Simulation summary

1. hexagonal Laves phase GdRu2: PBEsol magnetic moment 2.28 μB/atom [expt.: saturation moment per atom 2.12 μB (C14)]
2. As1 Sb1 in R3m: r2SCAN0 formation energy 0.02 eV/atom
3. Gd5 Si3 in P63/mcm: HSEsol lattice constant a 8.552 Å, lattice constant c 6.300 Å [expt.: a = 8.513, c = 6.421 Å (diffraction)]
4. hardystonite (Ca2ZnSi2O7): PBE0 computed least direct gap 7.00 eV
5. O18 Pb2 Se5 V3 in Pnma: PBE formation energy -1.36 eV/atom
6. B2 Ba1 Cu1 O5 in C2: r2SCAN+rVV10, with HSE06's ε∞ static dielectric constant 7.2 [expt.: static permittivity 7.3 (ceramic, microwave frequency)]
7. Ge3 Mo5 in P63/mcm: r2SCANh volume 15.1 Å³/atom
8. Ba2 Ga1 Se4 in P21/c, using the r2SCAN-rVV10 relaxed structure: G0W0 and the Bethe-Salpeter equation, for the lowest exciton, which may be dark or indirect computed optical gap 2.01 eV [expt.: band gap 1.63 eV (UV/vis/NIR diffuse reflectance)]
9. BaZnF4 in Cmc21: r2SCAN, Reuss's bound at 300 K bulk modulus 56 GPa
10. ordered GaSn0.5Ge0.5S3 in Fdd2: HSE06+D3 (remark: D3 may have made this false; it relaxed far from the starting structure) lattice constant a 7.158 Å, lattice constant b 45.031 Å, lattice constant c 11.456 Å [expt.: a = 7.229, b = 45.366, c = 11.607 Å (298 K, diffraction, on the paper's own axes)]
11. bcc V: MS2 isotropic shear modulus 14.4 GPa, isotropic Young's modulus 42.1 GPa, isotropic Poisson's ratio 0.464, elastic constant C11 270 GPa, elastic constant C12 159 GPa, elastic constant C13 159 GPa [expt.: shear modulus 46.6 GPa (low reliability), Young's modulus 128 GPa (293 K), Poisson's ratio 0.358, C11 228.7 GPa (cubic, single crystal, 300 K), C12 119 GPa (single crystal, 300 K)]
12. Ti3AlC2 in P63/mmc: PBEsol elastic constant C33 310 GPa, elastic constant C44 126 GPa, elastic constant C66 147 GPa
13. covellite CuS in P63/mmc: r2SCAN formation energy -0.29 eV/atom [expt.: formation enthalpy -0.275 eV/atom (298 K)]
14. orthorhombic YbFeO3: r2SCAN+rVV10 (remark: in its own antiferromagnetic order) magnetic moment 0.00 μB/atom [expt.: saturation moment per atom 0.009 μB (orthoferrite, in a saturating field, weak ferromagnetic moment of canted antiferromagnet)]
15. face-centered cubic Ni: RPBE longitudinal speed of sound 5.87 km/s, transverse speed of sound 3.21 km/s, Debye temperature 472 K [expt.: longitudinal speed of sound 5.79 km/s, transverse speed of sound 3000 m/s (298 K), Debye temperature 450 K (low-temperature value)]
16. pyrite-type MnTe2 in Pa-3: r2SCAN+D4 formation energy -0.43 eV/atom [expt.: formation enthalpy -0.4339 eV/atom]
17. BIBO (BiB3O6): optB88-vdW computed least direct gap 4.12 eV
18. Cu1 F1 in F-43m: PBEsol lattice constant a 4.760 Å
19. Ag2GeS3 in Cmc21: r2SCAN+rVV10 cohesive energy 3.55 eV per atom
20. chalcopyrite CuGaSe2 in I-42d: r2SCAN+D3 formation energy -0.56 eV/atom [expt.: formation enthalpy -316.6 kJ/mol]
21. CsYHgSe3 in Cmcm: PBE formation energy -1.25 eV/atom
22. phenakite-type Li2MoO4: revPBE+D3 longitudinal speed of sound 4.73 km/s, transverse speed of sound 2.32 km/s, Debye temperature 322 K
23. D022 TaPd3: LAK formation energy -0.33 eV/atom [expt.: formation enthalpy -144.4 kJ/mol (direct synthesis calorimetry at 1473 K)]
24. tetragonal FeTe: vdW-DF2 volume 26.9 Å³/atom [expt.: FeTe (P63/mmc): volume 17.67 Å³/atom (diffraction)]
25. Magnéli phase Ti4O7: revTPSS spin moment of Ti 0.29 μB
26. Cu3 K1 S2 in C2/m: RPBE lattice constant a 14.878 Å, lattice constant b 3.981 Å, lattice constant c 8.603 Å, cell angle β 113.81 degrees [expt.: a = 14.773, b = 3.946, c = 8.182 Å (single crystal, X-ray diffraction, on the paper's own axes)]
27. stannite Cu2ZnGeSe4, r2SCAN-optimized structure: HSE06 computed least direct gap 0.81 eV [expt.: Cu2ZnGeSe4 (I-4): band gap 1.38 eV (powder, diffuse reflectance)]
28. hexagonal TaB2: HSE06 lattice constant a 3.076 Å, lattice constant c 3.310 Å [expt.: a = 3.09, c = 3.24 Å (C32)]
29. Ti2InC in P63/mmc: BLYP lattice constant a 3.191 Å, lattice constant c 14.351 Å [expt.: a = 3.134, c = 14.077 Å (polycrystal, X-ray diffraction)]
30. antifluorite Rb2O: optB88-vdW formation energy -1.17 eV/atom [expt.: formation enthalpy -78.9 kcal/mol (marked doubtful in source)]
31. monoclinic Sm2O3, r2SCAN-optimized structure: CAM-B3LYP (remark: 4f levels left out) computed least direct gap 8.62 eV [expt.: Sm2O3 (B-form, C2/m): optical gap 5.04 eV (film, 298 K, UV absorption edge)]
32. Ba1 Mn2 Sb2 in I4/mmm: HSE06+D3 (remark: D3 may have made this false) spin moment of Mn 4.33 μB [expt.: ordered moment 3.83 μB (tetragonal ThCr2Si2-type, single crystal, for Mn, 6 K, single-crystal neutron diffraction)]